{"compound": "carborundum (SiC)", "space_group": "Pmma", "experimental value": "SiC (R3m): volume = 10.36 Å³/atom (diffraction)", "method": "PET-OMat-S (machine-learned potential)", "remark": "doubtful: it relaxed to a cell whose proportions differ from the given one's by over 8%", "mean atomic volume [Å³ per atom]": 11}
{"compound": "Si₄GeCSn₂", "space_group": "Cm", "system": "biaxially strained by +0.75% in the (001) plane", "method": "revPBE+D3(BJ)", "DOS near E_F (about ±0.2 eV) [states/eV per atom]": 0.100}
{"compound": "lithium cesium chromate (CsLiCrO₄)", "space_group": "F4̄3m", "system": "biaxially strained by +3% in the (111) plane", "method": "GGA-PBE", "mean atomic volume [Å³ per atom]": 21}
{"compound": "ScV₂N₂I", "space_group": "P6̄m2", "method": "SCAN", "E_f [eV per atom]": -0.8}
{"compound": "TlScF₄", "space_group": "P4/mmm", "system": "+3% uniaxial strain parallel to [001]", "method": "GGA-PBEsol", "cell parameter a [Å]": 3.985, "lattice constant c [Å]": 6.833, "theoretical density [g/cm^3]": 4.977, "mean NN distance [Å]": 2.188, "shortest Sc nearest-neighbour distance [Å]": 1.993, "maximum first-shell bond length around scandium [Å]": 1.999}
{"compound": "BaCo₃Ir₄O₁₂", "space_group": "Im3̄", "method": "r²SCAN", "maximum site-projected spin moment [μB]": 2.260}
{"compound": "Cs₆OCl₄", "space_group": "R3̄c", "system": "+2% strain along [0001], no Poisson relaxation", "method": "GGA-PBEsol", "E(ε) − E(0) [meV atom⁻¹]": 1.215, "axial stress under uniaxial loading (tensile positive) [GPa]": 0.508}
{"compound": "ordered Cd₀.₅Zn₀.₅S", "space_group": "P3m1", "system": "P3m1 ordering, 12% unlike pairs", "method": "GGA-PBEsol", "mean atomic volume [Å³ per atom]": 22}
{"compound": "WAsO₅", "space_group": "Pnma", "method": "GGA-PBEsol", "E_f [eV per atom]": -1.6}
{"compound": "rock-salt yttrium monoarsenide", "space_group": "Fm3̄m", "experimental value": "volume = 24.21 Å³/atom (diffraction)", "method": "GGA-PBEsol", "mean atomic volume [Å³ per atom]": 24}
{"compound": "Cd4S3Se", "space_group": "Cm", "method": "GGA-PBE", "mean atomic volume [Å³ per atom]": 27}
{"compound": "TlCr5O8", "space_group": "Pmna", "method": "r²SCAN", "maximum site-projected spin moment [μB]": 3.670}
{"compound": "ScInAlN₃", "space_group": "Imm2", "method": "r²SCAN", "hole effective mass m_h* harmonically averaged over directions [mₑ]": 0.556}
{"compound": "Cd₃SeTe₂", "space_group": "I4̄m2", "method": "GGA-PBEsol", "compression modulus [GPa]": 44}
{"compound": "V₄C₂AsCl", "space_group": "P6̄m2", "method": "r²SCAN", "DOS near E_F (about ±0.2 eV) [states/eV per atom]": 0.857}
{"compound": "ordered Sn₀.₅Si₀.₅O₂", "space_group": "P6₃", "method": "HSE06@PBE", "calculated smallest valence-to-conduction band gap at the same k-point [eV]": 4.994}